Computed values

ThSc2Co [Cmcm] by r2SCAN+rVV10 => calculated density 7.13 g/cm3, formation energy with respect to competing phases 40 meV atom⁻¹, cohesive energy (E_coh) 5.05 eV atom⁻¹, density of states at the Fermi level 1.00 per eV per atom
Ti3Zn2N [P4132], (111) surface by the study of adsorption in BEEF-vdW (on RPBE's structures) => BEEF-vdW error estimate for E_ads(H) 0.09 eV
AsSe2 [C2] by r2SCAN+rVV10 => dominant facet family's share of the equilibrium crystal shape (ECS) area 50 %
Sr2Ag2Sn [C2/c], compare: mixture by RPBE => RPBE equilibrium volume 29.92 Å³/atom, ΔE_f (RPBE) -0.436 eV atom⁻¹
BaLaAlO4 [P212121] by r²SCAN => calculated density 5.83 g/cm3, formation energy with respect to competing phases -12 meV atom⁻¹, cohesive energy (E_coh) 6.40 eV atom⁻¹
ordered MoTe0.5Se1.5 [Cmce] by HSE => calculated VBM–CBM gap 1.35 eV; vs observed: MoTe0.5Se1.5 (alloy, P63/mmc): optical gap 1.42 eV (1 layer, photoluminescence peak)
Ba3SnN [P4/mmm], (111) surface by r²SCAN => work function 2.58 eV
Hf2TlC MAX phase, (10-10) surface by r²SCAN => work function 3.81 eV
Nb5C2 [C2/c], dilute limit of N doping by LDA => heat of solution of nitrogen on the carbon sublattice -3.86 eV, solution energy of N on the C site at saturation -0.26 eV, relaxation volume of N on the C site -1.7 Å^3
NbNiGe [Pnma] by r²SCAN => calculated density 8.78 g/cm3, formation energy with respect to competing phases -99 meV atom⁻¹, cohesive energy (E_coh) 5.50 eV atom⁻¹, density of states at the Fermi level 0.54 per eV per atom
Sc3TiN4 [Cmmm], C interstitial by r²SCAN => C–host binding energy for a single guest atom -4.30 eV, lattice volume expansion due to a single carbon interstitial 11.6 Å^3, ΔM_tot of the cell on adding one C atom 0.00 μB
monoclinic HfO2 by r²SCAN => hole self-trapping energy 0.399 eV, hole polaron level depth (ε_pol − E_VBM) 1.31 eV
Li2MnF4 [C2/c] by r2SCAN+U (remark: the magnetic order is undecided) => highest magnetic moment on any atom 4.23 μB, volume magnetization μ_0M 0.77 T, energy by which FM order is favored over the best competing order 0.0 meV per magnetic atom
Nd3SbTe2 [Immm] by r²SCAN => K_0 60 GPa
Ti2TaSi2 [P4/mbm], (201) surface by r²SCAN => surface energy σ 2.38 J/m²
HgZn2Te3 [Cc], Cl interstitial by the study of a defect in DD-RSH-CAM (with r2SCAN+rVV10's lattice and size correction) => donor level below the CBM (DD-RSH-CAM) 1.06 eV, DD-RSH-CAM acceptor transition level of the defect relative to the valence band maximum 0.74 eV, deepest defect level from the nearest band edge (DD-RSH-CAM) 0.74 eV
Cu2AlBS4 [I-4] by r²SCAN => lowest antisite pair formation energy 0.45 eV
HoMnAl [Imma] by r²SCAN => K_0 72 GPa
ZnGaGeAs3 [Cm] by HSE => calculated lowest direct bandgap 0.71 eV, calculated band-gap energy (incl. SOC) 0.58 eV
K2WO4 [C2/m] by r²SCAN => shear modulus of elasticity 10 GPa, E 27 GPa
Mg2MnWO6 [R3] by r2SCAN+U (remark: the crystal is unstable) => O2 release energy 6.28 eV per molecule
ScRuZn2 [I4/mmm] by r²SCAN => net magnetic moment μ 0.00 Bohr magnetons per atom
Tl2Hg3Te4 [C2/c] by r2SCANh => enthalpy of formation -0.29 eV atom⁻¹
PrMgGe [P4/nmm], (110) surface by r²SCAN => surface energy σ 0.99 J/m²